DFT results

1. FeB-type titanium monosilicide, +1.5% shear strain between [010] and [001]: rev-vdW-DF2 density of states within about 0.2 eV of the Fermi level 0.310 states/eV per atom
2. rhombohedral BiCs3CuRb2Sb (#160), at 4 GPa: DFT-HSE06 change in volume -17.77 %
3. tetragonal AlCdPt6 (#123): PET-OMat-S (machine-learned potential) formation energy -0.44 eV per atom
4. Nb11Cr (Cmmm): DFT-HSE06 formation energy 0.13 eV per atom
5. tetragonal FeIn5Ru4 (#123): MS-PBEl magnetic moment 0.27 μB per atom
6. Ga2CuAgO4 (P-6m2): DFT-PBEsol volume 11.4 Å³ per atom
7. orthorhombic Fe3Ir13 (#38): DFT-r2SCAN magnetic moment 0.63 μB per atom
8. orthorhombic TlV5 (#65): DFT-HSE06 elastic Debye temperature 423.8 K
9. orthorhombic chromium monoboride, +1.5% shear strain between [001] and [010]: HSE12s density of states within about 0.2 eV of the Fermi level 0.421 states/eV per atom, mean Fermi velocity 4.932 10⁵ m/s, energy relative to the unstrained cell 1.320 meV/atom, shear stress 3.602 GPa
10. Cu2Cr3SbS8 (R-3m): HSE12 largest spin moment on one atom 2.982 μB
11. RuO4 (C2/c), at 6 GPa: B1WC theoretical smallest direct gap 3.356 eV
12. rhombohedral Ag2Cl6Zr (#148): r2SCAN+D3(BJ) volume 24.2 Å³ per atom
13. β-bismuth iron oxide (#62): DFT-r2SCAN (remark: not the ground state) volume 12.1 Å³ per atom; vs expt.: BiFeO3 (R3c): volume 12.40 Å³/atom (10 K, diffraction)
14. tetragonal Au2EuMg2 (#139): DFT-r2SCAN magnetic moment 1.45 μB per atom
15. tetragonal BiO2Y2 (#139), +3.6% uniaxial strain along [100]: DFT (LDA) (remark: doubtful) energy relative to the unstrained cell 6.488 meV/atom
16. Rb2Sn2PBi (P3m1): DFT-r2SCAN bulk modulus 25 GPa